First-principles data

hcp La (space group P6_3/mmc), at 8 GPa | r2SCAN+SOC | calculated bandgap 0.0 eV [measured: La (phase not stated) at ambient pressure: band gap = 0 eV (a metal, no gap)]
LiGa (space group Fd-3m), -2% biaxial strain in the (001) plane | DFT (PBEsol) (remark: doubtful) | ρλ along the c-axis 30.80 10⁻¹⁶ Ω m²
RuCu2Al3 (space group P4/mmm) | DFT (PBEsol) | DOS near EF (about ±0.2 eV) 0.200 states/eV per atom | VRH shear modulus G 85.53 GPa | modulus of elasticity (Hill average) 216.8 GPa | C11 244.7 GPa | C12 123.7 GPa | C13 109.3 GPa
cubic Li3Bi | DFT (PBEsol) | polycrystalline Poisson's ratio ν (Hill average) 0.190
MgZnSn (space group F-43m) | DFT (LDA) | incompressibility 61 GPa
MgZnSSe (space group Pmm2), +1.6% (010) biaxial strain | DFT (PBE) | V/N 24 Å3/atom
RuIrAgTi (space group P3m1) | DFT (LDA) | V/N 15 Å3/atom
cubic perovskite CsCaF3 (space group Pm-3m) | DFT (PBEsol) (remark: without LO-TO splitting) | highest-frequency Γ mode without LO–TO splitting 368 1/cm
Ba3Al2Si2 (space group Immm) | DFT (r2SCAN) | DOS near EF (about ±0.2 eV) 0.408 states/eV per atom
Mg2FeH6 (space group Fm-3m) | SevenNet-0 (machine-learned potential) | V/N 7 Å3/atom [measured: volume = 7.38 Å³/atom (diffraction)]
fcc Sn | PET-MAD-S 1.6 (machine-learned potential) | V/N 27 Å3/atom [measured: Sn (I41/amd): volume = 27.05 Å³/atom (diffraction)]
α-Li2O | DFT (PBEsol) | electron effective mass m* 0.51 m_e
AlSb, at 1 GPa | PBE+SOC | calculated smallest direct gap 1.196 eV [measured: AlSb (F-43m) at ambient pressure: smallest direct gap = 2.3 eV (300 K)]
2H-SnS2 (space group P-3m1), at 1.5 GPa | HSE06@PBE | calculated bandgap 1.8 eV [measured: SnS2 (P-3m1) at ambient pressure: band gap = 2.34 eV (indirect absorption edge at 5-300 K)]
ZrHfC2 (space group P4/mmm) | DFT (PBEsol) | basal-plane ρλ 29.99 10⁻¹⁶ Ω m² | ρλ along the c-axis 29.16 10⁻¹⁶ Ω m² | polycrystalline Poisson's ratio ν (Hill average) 0.204 | speed of sound (longitudinal, polycrystalline) 7.022 km/s | speed of sound (shear waves, polycrystal) 4.284 km/s | Debye temperature from elastic constants 607.4 K
Au2S (space group Pn-3m), at 4 GPa | DFT (r2SCAN) | lattice parameter along the a axis 5.197 Å | ρ 10.08 g/cm³ | average distance from each atom to its closest neighbor 2.251 Å | shortest S–X distance (X in the first shell) 2.251 Å | longest S–X distance (X = first-shell neighbor) 2.251 Å | ΔV/V -4.405 % [measured: Au2S (Pn-3m) at ambient pressure: a = 5.021 Å (diffraction); Au2S (cubic, Pn-3m) at ambient pressure: density = 11 g/cm³ (298 K)]
GaIn3N4 (space group R-3m) | DFT (PBEsol) | V/N 12 Å3/atom
Mg3PbS4 (space group Pm-3m) | DFT (PBEsol) | V/N 20 Å3/atom
α-Mg, +4.5% (10-10) biaxial strain | EAM (force field) | V/N 24 Å3/atom [measured: unstrained Mg (P63/mmc): volume = 23.79 Å³/atom (diffraction)]
TiGa3 (space group P4/mmm) | LAK (remark: doubtful: it includes the strain energy of another functional's geometry) | enthalpy of formation -0.1 eV/atom
Al3P2As (space group I-4m2) | DFT (PBE) (remark: doubtful: it includes the strain energy of another functional's geometry) | enthalpy of formation -0.6 eV/atom
hexagonal diamond Si (space group P63/mmc), +2.25% shear strain between [1-100] and [11-20] | GFN1-xTB (tight binding) (remark: without LO-TO splitting) | highest-frequency Γ mode without LO–TO splitting 442 1/cm [measured: unstrained Si (4-layer polytype, P63/mmc): highest zone-centre phonon = 516 cm⁻¹ (powder, Raman at room temperature)]
HfCu2In (space group Fm-3m) | DFT (PBEsol) | C44 81.48 GPa | polycrystalline Poisson's ratio ν (Hill average) 0.324 | speed of sound (longitudinal, polycrystalline) 4.402 km/s | speed of sound (shear waves, polycrystal) 2.245 km/s | Debye temperature from elastic constants 299.3 K
HfSnS4 (space group I-4) | DFT (PBEsol) | electron effective mass m* 0.61 m_e
Al3PAs2 (space group I-4m2) | PET-OMAD-S (machine-learned potential) | V/N 22 Å3/atom
half-Heusler ZrNiGe | MS2 | orientationally averaged effective hole mass (harmonic average) 0.581 m_e
Ti3Ni2 (space group P-3m1), lattice fixed to that of Al3Ni2 | DFT (r2SCAN) | DOS near EF (about ±0.2 eV) 0.776 states/eV per atom | spin polarization near the Fermi level 37.90 % | maximum atom-resolved spin moment 0.687 μ_B
zinc-blende ZnSe (space group F-43m) | PW91 | V/N 23 Å3/atom [measured: volume = 22.55 Å³/atom (diffraction)]
CoRuAl2 (space group P4/mmm), m/n superlattice, m = 1, n = 1 | DFT (r2SCAN) | incompressibility 205 GPa
LuH2 (space group Fm-3m), on the lattice of LaH2 | DFT (PBEsol) | C44 25.59 GPa | unscreened plasma energy averaged over polarisation directions 4.229 eV | ρ0λ averaged over transport directions 17.45 10⁻¹⁶ Ω m² | polycrystalline Poisson's ratio ν (Hill average) -0.074 | speed of sound (longitudinal, polycrystalline) 2.753 km/s | speed of sound (shear waves, polycrystal) 2.013 km/s
fluorite-type PbF2 | DFT (PBEsol) | electron effective mass m* 0.68 m_e
CsAu (space group Pm-3m) | hybrid DFT (HSE06) | calculated smallest direct gap 1.524 eV